At the LDA level, the (110) surface of MnAuCuAl in F-43m (6.5 Å film) shows a magnetization M of 0.98 μ_B/atom. At the r2SCANh level, Ba2UMnS5O in I4mm shows a magnetization M of 0.50 μ_B/atom. At the r2SCAN+D3(BJ) level, a two-dimensional (2D) nanosheet of Nb₃ReSe₈ in No. 8 (2L) (remark: doubtful) shows a magnetization M of 0.15 μ_B/atom. According to HSE, SrNi₂F₆ (112̄0) in No. 162 (10.4 Å thick film) has a magnetization M of 0.44 μ_B/atom. At the HSE level, MnCoB₂ in No. 26 shows a magnetization M of 0.99 μ_B/atom. As measured, Co0.5Mn0.5B (alloy, Pnma) has a saturation moment per atom of 0.4245 μB (VSM). According to r²SCAN, the (111) surface of USn3 in Pm-3m (10.5 Å film) (remark: not the ground state; doubtful) has a magnetization M of 0.62 μ_B/atom. According to HSEsol, a two-dimensional (2D) nanosheet of FeNiTe in No. 164 (2L) has a magnetization M of 1.20 μ_B/atom. At the LDA level, MnPd₃PtZn₃ in No. 47 shows a magnetization M of 0.56 μ_B/atom.